| formula | space group | case | lab value | functional | remark | result |
|---|---|---|---|---|---|---|
| B2NSb | #156 | - | - | DFT (LDA) | - | mean atomic volume 12 Å³ per atom |
| Sr2HfPbO6 | #12 | - | - | DFT-PBEsol | - | me* 0.39 m_0 |
| TiGe | #216 | - | - | AM05 | - | computed minimum direct energy gap 0.189 eV |
| zincblende AlN | - | +1.5% uniaxial strain parallel to [111] | AlN (F-43m): smallest direct gap 5.93 eV (film, spectroscopic ellipsometry) | DFT-PBE | - | computed minimum direct energy gap 3.847 eV |
| Sn3SiO8 | #71 | (001) biaxial strain, ε = +1.5% | - | rigid-ion Morse (force field) | - | mean atomic volume 11 Å³ per atom |
| Nb2WVO8 | #12 | (100) biaxial strain, ε = -0.8% | - | MACE-MPA-0 (machine-learned potential) | not the ground state; doubtful: it relaxed to a cell whose proportions differ from the given one's by over 8% | strain energy per atom 0.891 meV atom⁻¹; mean biaxial stress (tension positive) -1.465 GPa |
| K3TaO8 | #121 | (001) biaxial strain, ε = +1.6% | - | DFT-PBEsol | - | me* 1.48 m_0 |
| PbSnO2 | R3m | - | - | PBE0@PBE | - | computed VBM–CBM gap 2.4 eV |
| SiGeO4 | P63mc | - | - | DFT-PBEsol | - | formation enthalpy -2.1 eV per atom |
| MnCoNi6 | P4/mmm | +0.8% biaxial strain in the (001) plane | - | PET-OMat-S (machine-learned potential) | - | strain energy per atom 0.965 meV atom⁻¹; mean biaxial stress (tension positive) 1.716 GPa |
| Pb2AlNbO6 | P4/mmm | +0.5% biaxial strain in the (001) plane | - | DFT (LDA) | doubtful | me* 0.40 m_0 |
| CuCr4VS8 | #216 | - | - | DFT-PBE | not the ground state | mean atomic volume 18 Å³ per atom |
| alpha-Sn | Fd-3m | +0.8% uniaxial strain along [001] | - | DFT-PBE | - | density of states within about 0.2 eV of the Fermi energy 0.088 states/eV per atom; strain energy per atom 0.244 meV atom⁻¹; tension-positive uniaxial stress 0.279 GPa |
| antiperovskite Mn3GaC | #221 | - | a = 3.898 Å (cubic perovskite, X-ray diffraction) | DFT-PBEsol | - | mass density 7.687 g/cm^3; mean nearest-neighbor separation 2.037 Å; unit cell dimension a 3.762 Å; ⟨dNN⟩ (Ga site, 12-fold coordination) 2.660 Å |
| L12 TiPd3 | #221 | - | - | PET-OMat-S (machine-learned potential) | - | B0 168 GPa |
| SrTiO3 | P4/mbm | - | SrTiO3 (perovskite): band gap 3.2 eV (approximate value) | DFT (LDA) | - | computed VBM–CBM gap 1.8 eV |
| Sn2S3Se | #8 | - | - | DFT (LDA) | - | computed minimum direct energy gap 0.757 eV |
| AlB4P5 | #160 | - | - | DFT-PBE | doubtful: it includes the strain energy of another functional's geometry | formation enthalpy -0.3 eV per atom |
| Ge2Si | #156 | (0001) biaxial strain, ε = +3% | - | Tersoff (force field) | - | strain energy per atom 22.50 meV atom⁻¹; mean biaxial stress (tension positive) 5.267 GPa |
| HfTiB4 | P6/mmm | +3.6% uniaxial strain along [0001], other dimensions held | - | MACE-MPA-0 (machine-learned potential) | - | strain energy per atom 17.86 meV atom⁻¹; tension-positive uniaxial stress 16.08 GPa |
| InAlPAs | #160 | +2.25% [1-100]/[0001] shear strain | - | DFT-PBE | - | computed minimum direct energy gap 0.620 eV |
| La2YAlO6 | #6 | - | - | DFT-PBE | - | mean atomic volume 17 Å³ per atom |
| Sr3P4 | #43 | +1.5% uniaxial strain parallel to [001] | unstrained Sr3P4 (Fdd2): volume 25.90 Å³/atom (diffraction) | PET-OMAD-S (machine-learned potential) | - | mean atomic volume 25 Å³ per atom |
| PbSi5C4Ge2 | Pmm2 | - | - | PET-OMat-S (machine-learned potential) | - | mean atomic volume 15 Å³ per atom |
| Co2ZrSnH6 | #38 | (001) biaxial strain, ε = -0.8% | - | DFT-PBEsol | - | unit cell dimension a 4.458 Å; b-axis lattice constant 3.364 Å; c-axis length 11.17 Å; mass density 6.619 g/cm^3; mean nearest-neighbor separation 1.714 Å; min. H–1NN distance 1.548 Å |
| MgCdZn2O4 | #156 | (0001) biaxial strain, ε = -0.5% | - | HSE06@PBE | - | computed VBM–CBM gap 1.8 eV |
| TiPdGe | P-62m | -1% biaxial strain in the (0001) plane | - | SevenNet-0 (machine-learned potential) | - | strain energy per atom 1.029 meV atom⁻¹; mean biaxial stress (tension positive) -1.069 GPa |
| alpha-Ca | - | P = 8 GPa | - | DFT-r2SCAN | doubtful | density of states within about 0.2 eV of the Fermi energy 0.848 states/eV per atom |
| Co3NiSi8 | #65 | -2% uniaxial strain parallel to [010] | - | MACE-MPA-0 (machine-learned potential) | - | strain energy per atom 1.849 meV atom⁻¹; tension-positive uniaxial stress -2.301 GPa |
| CdCl2 | #164 | - | CdCl2 (R-3m): formation enthalpy -391 kJ/mol (298 K, thermochemical tables) | PBEsol+D3(BJ) | doubtful: it includes the strain energy of another functional's geometry | formation enthalpy -1.2 eV per atom |
| InAlS3 | P63/mmc | - | - | DFT (LDA) | - | Debye temperature from elastic constants 363.7 K |
| Na3In | #225 | lattice parameters set to Na3Hg values | - | DFT (LDA) | - | density of states within about 0.2 eV of the Fermi energy 0.500 states/eV per atom; average Fermi velocity 6.880 10⁵ m/s |